DFT results

hexagonal Hf5Sb3As (P63/mcm); DFT-r2SCAN; formation energy from the elements -0.67 eV/atom
(101)-oriented triclinic SnPbK2Br2Cl4 surface (P1); r2SCAN+rVV10; surface energy γ 0.27 J m-2
monoclinic Hf30AuSbC15TeBr28 (Cm); DFT-r2SCAN (remark: the magnetic order is undecided); maximum magnetic moment on an individual atom 0.60 μB; volume magnetization μ0M 0.01 T; absolute spin polarisation at the Fermi level 4 %; lowest energy among non-FM spin configurations, referenced to FM 0.0 meV per magnetic atom
tetragonal TaTi4N5 (I4/m), hydrogen at an interstitial site (H_i); DFT-r2SCAN; H binding energy (one added atom) -2.23 eV; partial atomic volume of a single added H atom 3.1 Å^3; H-induced change in net cell magnetic moment (one atom added) 0.00 μB
tetragonal Ba3SiO5 (I4/mcm); DFT-r2SCAN; surface energy weighted by Wulff facet area fractions 0.79 J m-2; dominant facet family's share of the equilibrium crystal shape (ECS) area 53 %; equilibrium morphology flatness 1; elongation of the equilibrium crystal shape 1.05; equilibrium morphology sphericity 0.93; formation energy ΔEf for a 5 nm crystallite -3.050 eV/atom
Fe4CoGa2 (R-3m); DFT-r2SCAN; shear modulus 65 GPa; Young's modulus E 170 GPa
Ba2LaTaO6 (P21/c), (010) surface; DFT-r2SCAN (remark: on (010), next to La and O); r²SCAN co-adsorption energy of adjacent H2 fragments -0.50 eV
tetragonal SnCaN2 (I41/amd); DFT-HSE06; computed electronic band gap 2.30 eV; vs experiment: SnCaN2 (R-3m): band gap = 2.3 eV (UV-vis diffuse reflectance)